[DFT-PBEsol] Li2CuPS4 [I-4]: ε(0) = 8.3
[r²SCAN+SOC] ordered Cs1.5Na1.5As [R-3m] (remark: doubtful): mh* (harmonic average over directions) = 1.834 mₑ
[DFT-r2SCAN] As2GeMg [Pna2_1]: E_f = -0.36 eV atom⁻¹
[DFT (LDA)] Bi2Cu2Zr [P-3m1]: E_f = -0.09 eV atom⁻¹
[DFT-r2SCAN] Hg3ZnSe2Te2 [R3m]: lattice parameter along the a axis = 4.417 angstrom, c = 43.66 angstrom, volumetric mass density = 7.295 g/cm3, avg. NN distance rNN = 2.667 angstrom
[EAM (force field)] Al2NiPdTa2 [C2/m] (remark: doubtful: it relaxed to a cell whose proportions differ from the given one's by over 8%): average volume per atom = 15.9 Å³/atom
[HSE06+D3(BJ)] PtS4Se2Sn2 [P3m1]: calculated band gap = 0.84 eV
[DFT (LDA)] RbLiZrF6 [P312]: E_f = -3.61 eV atom⁻¹
[rev-vdW-DF2] RbTlAu2I4 [I222]: incompressibility = 12 GPa
[MEAM (force field)] B20 PtAl [P213], +3.6% uniaxial strain along [111]: wavenumber of the lowest-lying optical phonon at the Brillouin zone centre (negative if imaginary) = 35.85 cm⁻¹
[rSCAN] AcAg2BS3Se [P1] (remark: doubtful: it includes the strain energy of another functional's geometry): E_f = -0.98 eV atom⁻¹
[DFT-HSE06] Br4Cl2CsLiSn [C2], (001) in-plane biaxial strain of -1% (remark: without LO-TO splitting): maximum zone-center phonon frequency (no LO-TO splitting) = 294 cm⁻¹
[r²SCAN+SOC] ClFH4Rb2Zn2 [I4/mmm]: E_f = -0.70 eV atom⁻¹
[r²SCAN+SOC] Ag9Li [P4/mmm]: calculated band gap = 0.00 eV
[MACE-MPA-0 (machine-learned potential)] antiperovskite Co3InN (remark: without LO-TO splitting): maximum zone-center phonon frequency (no LO-TO splitting) = 311 cm⁻¹
[HSE06+D3] ordered BBr0.5I2.5 [Pm], 4 GPa (remark: without LO-TO splitting): maximum zone-center phonon frequency (no LO-TO splitting) = 785 cm⁻¹
[DFT (LDA)] CaLu2AlO [P4/mmm]: average volume per atom = 18.9 Å³/atom
[r²SCAN+rVV10] C2MgMnO6 [R-3], -1.5% biaxial strain in (10-10), no Poisson relaxation: calculated band gap = 3.46 eV
[GFN1-xTB (tight binding)] Al2Ga2In3P7 [R3m]: average volume per atom = 23.5 Å³/atom
[r²SCAN+rVV10] cubic CTi: near-Fermi-level density of states (DOS, window half-width ≈ 0.2 eV) = 0.127 states/eV per atom, isotropically averaged Drude plasma energy = 3.814 eV, directionally averaged resistivity–mean free path product = 23.37 10⁻¹⁶ Ω m²
[PET-OMat-S (machine-learned potential)] Y3Pt2Ga [P4/mmm]: average volume per atom = 22.0 Å³/atom
[DFT-r2SCAN] ordered Cs0.5Rb0.5LiZnO2 [C222], under uniaxial strain of -2% in the [001] direction (remark: without LO-TO splitting): maximum zone-center phonon frequency (no LO-TO splitting) = 572 cm⁻¹
[rVV10] HfS2SnTe2 [P3m1]: wavenumber of the lowest-lying optical phonon at the Brillouin zone centre (negative if imaginary) = 14.78 cm⁻¹
[MEAM (force field)] 6H-CSi [P6_3mc]: average volume per atom = 10.4 Å³/atom [experimental value: volume 10.36 Å³/atom (6-layer polytype, diffraction)]